First-principles data

Task: estimate the HSEsol result for Cd2PoS(110) surface [I-42d, tetragonal] (4.4 Å thick).
Answer: calculated E_g (direct) 2.605 eV

Q: What does MACE-MPA-0 (machine-learned potential) give for the Zr(Pt)^{0} defect (next to 8 Mg and 4 Pt) in Mg2Pt3Zr [P4/mmm, tetragonal] (pure-element reservoirs, 24-atom supercell)?
A: The defect formation enthalpy ΔH_f is 2.6 eV.

Task: estimate the r2SCAN+D3(BJ)-ATM result for Cu2S3Si [Fdd2, orthorhombic].
Answer: calculated E_g (direct) 1.321 eV
In the lab, Cu2S3Si (Cc) shows a band gap of 2.56 eV (powder).

Task: estimate the DFT-HSE06 result for the (110) surface of GeSi3 [I-42d] (7.8 Å film, hydrogen-capped).
Answer: CBM depth below vacuum 3.2 eV

Task: estimate the WC result for the V(As)^{0} defect (site 2 of 2) in AsHf [R3m, rhombohedral] (cell size N_atoms = 28).
Answer: average DOS within approximately ±0.4 eV of the Fermi level 0.375 states/eV per atom

Q: What does DFT-HSE06 give for In10Sn4Bi [I4/m] (remark: doubtful: it includes the strain energy of another functional's geometry)?
A: The E_f is 0.1 eV/atom.

Q: What does DFT-r2SCAN give for Bi3Sb2Te2 [C2/m]?
A: The E_f is 0.0 eV/atom.

Q: What does DFT-PBEsol give for Co5Fe6Pd [P-3m1, trigonal]?
A: The average DOS within approximately ±0.4 eV of the Fermi level is 0.903 states/eV per atom, the spin polarization near the Fermi level is -66.13 % and the largest atomic spin magnetic moment is 2.799 Bohr magnetons.

Q: What does DFT-PBEsol give for Fe2Ir [C2/m, monoclinic] (remark: doubtful: it relaxed to a cell whose proportions differ from the given one's by over 8%)?
A: The lowest ω_opt(Γ) (< 0 if imaginary) is 75.93 1/cm.

Q: What does vdW-DF3-opt1 give for AgInMg2S4 [Fmm2, orthorhombic]?
A: The calculated energy band gap is 1.6 eV.

Task: estimate the MS2 result for a two-dimensional structure of Ga2SeTe [P3m1, trigonal] (3-layer stack) (remark: doubtful: the run may have ended in a false, metastable or unconverged electronic or spin state).
Answer: CBM depth below vacuum 3.8 eV

Task: estimate the DFT-HSE06 result for Al2O7Si2(010) surface [P2_1/c, monoclinic] (14.0 Å thick).
Answer: calculated E_g (direct) 6.104 eV

Q: What does HSEsol give for SrMgAg [Pnma]?
A: The calculated energy band gap is 0.0 eV.

Q: What does rVV10+SOC give for CaCrH6Na [F-43m, cubic]?
A: The calculated maximum gap around the Fermi energy is 1.721 eV and the calculated energy separation between the highest filled and lowest empty states is 1.721 eV.

Q: What does MS-PBEl give for the Bi(Si) defect (site 4 of 6) in CGe7Si8 [Pmm2, orthorhombic] (1/16 substitution)?
A: The calculated energy separation between the highest filled and lowest empty states is 0.000 eV.

Q: What does DFT-PBEsol give for the Zn(i)^{0} defect in Ga3La2PdZn4 [P-4m2, tetragonal] (pure-element reservoirs, 30-atom supercell)?
A: The defect formation enthalpy ΔH_f is 1.1 eV.

Q: What does DFT-PBEsol give for AuIn2La3MgPt2 [Amm2, orthorhombic]?
A: The E_f is -0.9 eV/atom.

Task: estimate the DFT (LDA) result for Si substituting for Ga in Sc2ZrGa2 [P4/mbm] (1 in 12) (remark: doubtful: it includes the strain energy of another functional's geometry).
Answer: substitutional energy -0.5 eV

Q: What does DFT-HSE06 give for FrTe2V(001) surface [C2/c, monoclinic] (11.3 Å thick) (remark: doubtful)?
A: The ionisation energy is 4.6 eV.

Task: estimate the optPBE-vdW result for AgAlZr [I4mm, tetragonal].
Answer: average DOS within approximately ±0.2 eV of the Fermi level 0.477 states/eV per atom and average v_F 4.453 10⁵ m/s

Task: estimate the r2SCAN+D3(BJ)+SOC result for the (001) surface of Pt5Cu6Zn [Immm] (11.4 Å film).
Answer: work function φ 5.2 eV

Task: estimate the DFT-HSE06 result for the Se(P)^{0} defect in copper selenophosphate (Cu3PSe4) [P-43m, cubic] (cell size N_atoms = 32).
Answer: average DOS within approximately ±0.4 eV of the Fermi level 0.231 states/eV per atom

Q: What does DFT (LDA) give for the Zn(Ga) defect in Ga2Sc5Te [Fmmm, orthorhombic] (1/8 substitution) (remark: doubtful: it includes the strain energy of another functional's geometry)?
A: The substitutional energy is 0.9 eV.

Task: estimate the DFT-r2SCAN result for the C(N) defect (next to 3 Ga and 1 In) in As2Ga3InN2 [R3m, rhombohedral] (1/8 substitution) (remark: doubtful).
Answer: substitutional energy 0.8 eV

Q: What does GAM give for F8Ni2Pt [C2/m, monoclinic] (remark: not the ground state; doubtful)?
A: The conduction-band effective mass is 2.22 m0.

Task: estimate the vdW-DF3-opt2 result for the (100) surface of Ba2CdBi2 [Cmc21] (10.0 Å film).
Answer: calculated E_g (direct) 0.362 eV

Q: What does DFT (LDA) give for the Ga(Cu) defect in infinite-layer CaCuO2 (1/8 substitution)?
A: The average DOS within approximately ±0.4 eV of the Fermi level is 0.153 states/eV per atom.

Task: estimate the PET-OMat-S (machine-learned potential) result for Al3B2N4P [Imm2, orthorhombic].
Answer: K_0 195 GPa

Q: What does HSEsol+SOC give for Co5Ni3Si4 [Pm]?
A: The average DOS within approximately ±0.4 eV of the Fermi level is 0.378 states/eV per atom.

Task: estimate the rigid-ion Morse (force field) result for α-quartz germanium oxide [P3_221, trigonal].
Answer: V/N 17 A^3/atom
Experimentally, it has a volume of 13.54 Å³/atom (298 K, diffraction).

Q: What does DFT-PBEsol give for the Bi(W) defect in triclinic copper(II) tungstate (1/4 substitution) (remark: not the ground state; doubtful: two programs disagree under PBEsol)?
A: The substitutional energy is 6.4 eV.

Q: What does DFT-HSE06 give for the V(Si)^{0} defect (site 4 of 11) in GeSi15 [Pmm2, orthorhombic] (in the silicon-rich limit, using a cell of 32 atoms) (remark: doubtful: it includes the strain energy of another functional's geometry)?
A: The defect formation enthalpy ΔH_f is 4.0 eV.